DFT results

vanadium diboride (VB2) (P6/mmm), lattice fixed to that of TaB2 by GGA-PBEsol -> N(E) within ~0.2 eV of EF 0.570 states/eV per atom, Fermi-surface average of vF 3.855 10⁵ m/s, VRH shear modulus G 150.8 GPa, VRH Young's modulus 337.1 GPa, elastic tensor component C11 458.3 GPa, elastic tensor component C12 43.78 GPa [experiment: unstrained VB2 (P6/mmm): Young's modulus = 510 GPa]
SnSi3 (Fmm2) by PET-MAD-S 1.6 (machine-learned potential) -> lowest zone-center optical phonon frequency (negative if imaginary) 112.5 cm^-1
NiPdSi2 (Pmn2_1), ε_[001] = +0.5%, uniaxial by MACE-MPA-0 (machine-learned potential) -> volume 13 Å³ per atom
AlC2Ta3 MAX phase, +3.6% biaxial strain parallel to (0001) by RPBE -> N(E) within ~0.4 eV of EF 0.337 states/eV per atom, E_strained − E_unstrained 42.12 meV atom⁻¹, mean biaxial stress (tension positive) 12.30 GPa
NiAs-type magnesium telluride by GW (G0W0@PBE) -> calculated direct band gap 2.937 eV [experiment: MgTe (F-43m): band gap = 3.5 eV (quoted in the Experimental column of Table 1)]
CoNiPt2 (Pmmm) by revTPSS -> net magnetic moment μ 0.9 Bohr magnetons per atom
MgZnO2 (Cm), -1.5% biaxial strain in the (001) plane by LDA -> E_strained − E_unstrained 2.984 meV atom⁻¹, mean biaxial stress (tension positive) -2.791 GPa
CaO6SrZr2 (Amm2) by HSE06@PBE -> calculated direct band gap 5.849 eV
AlGaO6Sc2 (Cm) by MACE-MPA-0 (machine-learned potential) (remark: without LO-TO splitting) -> top zone-centre optical mode 744 cm^-1
AsIn2N (P3m1) by GGA-PBE -> volume 22 Å³ per atom
Ni2Th (Fd-3m) by r²SCAN -> Poisson's ratio νH in the Hill approximation 0.359, aggregate compressional wave velocity VP 4.027 km s⁻¹, vt (polycrystal) 1.889 km s⁻¹, Debye temperature ΘD from the average sound velocity 250.9 K
cubic boron nitride by r2SCAN+D3(BJ) -> calculated energy gap 5.0 eV [experiment: band gap = 6.4 eV (zincblende, 300 K, indirect)]
rock-salt silver(I) fluoride, +0.5% biaxial strain parallel to (110) by LDA -> volume 14 Å³ per atom [experiment: unstrained AgF (Fm-3m): volume = 14.89 Å³/atom (diffraction)]
Hf11MgSi8 (P4/m) by PET-OMat-S (machine-learned potential) -> bulk modulus 136 GPa
Ga4N3Sb (P3m1) by LDA -> volume 15 Å³ per atom
Sr3ReCrO7 (I4mm) by r²SCAN -> maximum atom-resolved spin moment 2.680 μB